{"compound": "Hf₄OS", "space_group": "#194", "method": "r2SCAN", "magnetic moment [μB per atom]": 0.00}
{"compound": "double perovskite strontium aluminum niobate", "method": "r2SCAN", "magnetic moment [μB per atom]": 0.00}
{"compound": "Na₅Rb₂O₂Cl₃", "space_group": "#139", "method": "r2SCAN", "magnetic moment [μB per atom]": 0.00}
{"compound": "ilmenite sodium metabismuthate", "space_group": "#148", "method": "r2SCAN", "magnetic moment [μB per atom]": 0.00}
{"compound": "BiNi₂Y₅", "space_group": "#140", "method": "r2SCAN", "magnetic moment [μB per atom]": 0.00}
{"compound": "double perovskite WCoBa₂O₆", "method": "r2SCAN+U", "magnetic moment [μB per atom]": 0.00, "measured": "saturation moment per atom 0.21 μB (in a saturating field, 1.6 K, pulsed-field magnetization)"}
{"compound": "Ba7Al10", "space_group": "R-3m", "method": "PBE", "magnetic moment [μB per atom]": 0.00}
{"compound": "Cd(OH)₂·2H₂O", "space_group": "#12", "method": "r2SCAN+rVV10", "magnetic moment [μB per atom]": 0.00}
{"compound": "ZnNbB", "space_group": "#63", "method": "r2SCAN", "magnetic moment [μB per atom]": 0.00}
{"compound": "LuPt", "space_group": "Pm-3m", "method": "r2SCAN+rVV10", "magnetic moment [μB per atom]": 0.00}
{"compound": "GaPdPt₂", "space_group": "#123", "method": "r2SCAN", "magnetic moment [μB per atom]": 0.00}
{"compound": "K₃SbSe₄ (potassium tetraselenoantimonate)", "space_group": "#161", "method": "r2SCAN+rVV10", "magnetic moment [μB per atom]": 0.00}
{"compound": "Zn₂Ni₃Ge₂", "space_group": "#166", "method": "r2SCAN", "magnetic moment [μB per atom]": 0.00}
{"compound": "MgTiF₆ (magnesium fluorotitanate)", "space_group": "#148", "method": "r2SCAN", "magnetic moment [μB per atom]": 0.00}
{"compound": "Heusler SnZrRh₂", "space_group": "#225", "method": "r2SCAN", "magnetic moment [μB per atom]": 0.00}
{"compound": "Pt₂Pd₂Se", "space_group": "#63", "method": "r2SCAN", "magnetic moment [μB per atom]": 0.00}